r2SCAN meta-GGA predicts that LaIr2 (Fd-3m) has a mean atomic volume of 19.0 Å3/atom. As measured, it has a volume of 18.92 Å³/atom (diffraction).